DFT results

Task: estimate the AM05 result for Ag$_5$PO$_4$Te [P4/nmm, no. 129].
Answer: computed minimum direct band gap 0.778 eV

Task: estimate the PBEsol result for Ag2GeS3 [Cmc21] (+2.4% biaxial strain in the (100) plane, other dimensions held).
Answer: computed minimum direct band gap 0.480 eV
Measurements on unstrained Ag2GeS3 (Cmc21) find a smallest direct gap of 2.13 eV (powder, UV-vis diffuse reflectance).

Q: What does PBEsol give for Al$_5$NPAs$_3$ [Imm2, no. 44] (cell parameters taken from Ga$_5$NPAs$_3$)?
A: The computed minimum direct band gap is 0.824 eV.

Q: What does GLLB-SC give for C$_2$H$_{12}$F$_6$N$_6$Ti [C2/m, no. 12] (under 4 GPa)?
A: The computed minimum direct band gap is 4.007 eV.

Task: estimate the HSE06 result for PbO$_2$ [Pnma, no. 62] (remark: doubtful).
Answer: computed minimum direct band gap 0.617 eV

Task: estimate the MS-PBEl result for C4H7I2NS2 [Cc] (at 2.5 GPa).
Answer: computed minimum direct band gap 2.660 eV

Task: estimate the r²SCAN result for Rb2Cu2STe [Amm2] (+3% uniaxial strain along [010]).
Answer: computed minimum direct band gap 1.697 eV

Task: estimate the HSE06 result for InGa$_4$As$_4$Sb [Cm, no. 8].
Answer: computed minimum direct band gap 0.750 eV

Task: estimate the AM05 result for TiSn$_3$SSe$_7$ [P3m1, no. 156] (remark: doubtful: the gap is so narrow that the bands may be crossed or inverted).
Answer: computed minimum direct band gap 0.242 eV

Q: What does PBEsol give for CsNa$_2$AsSe$_4$ [I-42m, no. 121] (cell parameters taken from CsNa$_2$SbSe$_4$)?
A: The computed minimum direct band gap is 1.247 eV.

Q: What does r2SCANh give for SiGe [P3m1, no. 156]?
A: The computed minimum direct band gap is 1.447 eV.

Q: What does GW (G₀W₀@PBEsol) give for SnSi$_6$C$_7$ [Imm2, no. 44]?
A: The computed minimum direct band gap is 1.604 eV.

Q: What does HSE06 give for MgLa$_2$SnO$_6$ [R-3, no. 148]?
A: The computed minimum direct band gap is 6.153 eV.

Task: estimate the HSE06+D3 result for CGa$_4$Br$_6$O [R3m, no. 160] (under 1 GPa).
Answer: computed minimum direct band gap 3.240 eV

Q: What does PBEsol give for Y$_2$Si$_2$O$_7$ [Fd-3m, no. 227] (uniaxial strain ε = -1% along [110])?
A: The computed minimum direct band gap is 5.039 eV.

Q: What does GW (G₀W₀@PBE) give for HBr [I4mm, no. 107]?
A: The computed minimum direct band gap is 7.070 eV.

Q: What does r2SCAN+rVV10 give for monoclinic AlNbO$_4$ [C2/m, no. 12] ([010] axis strained by +1.6%, remaining dimensions unchanged)?
A: The computed minimum direct band gap is 4.130 eV.

Task: estimate the HSEsol+SOC result for tetrabasic lead sulfate (Pb$_5$SO$_8$) (+2% biaxial strain in (001), no Poisson relaxation).
Answer: computed minimum direct band gap 3.211 eV

Task: estimate the LDA result for Y$_3$LuC$_3$ [Cc, no. 9].
Answer: computed minimum direct band gap 0.431 eV

Task: estimate the r2SCAN0 result for CCl$_3$F$_3$Si [C2/m, no. 12] (uniaxial strain ε = +0.8% along [100]).
Answer: computed minimum direct band gap 9.061 eV

Q: What does HSE06 give for Au$_2$SnS$_2$Se [Cmc2$_1$, no. 36]?
A: The computed minimum direct band gap is 2.196 eV and the hole conductivity effective mass (directional harmonic mean) is 0.945 m_e.

Task: estimate the HSE06 result for Na$_2$H$_4$InO$_4$Br [P4/nmm, no. 129].
Answer: computed minimum direct band gap 4.784 eV and hole conductivity effective mass (directional harmonic mean) 1.733 m_e

Q: What does r2SCANh give for C$_{12}$H$_{12}$N$_2$Te$_2$ [P-1, no. 2] (remark: doubtful: the cell may not be fully relaxed)?
A: The computed minimum direct band gap is 2.117 eV.

Task: estimate the DD-r2SCANH result for C$_{17}$H$_{10}$FN$_3$O$_2$ [P-1, no. 2] (under 1.5 GPa).
Answer: computed minimum direct band gap 4.002 eV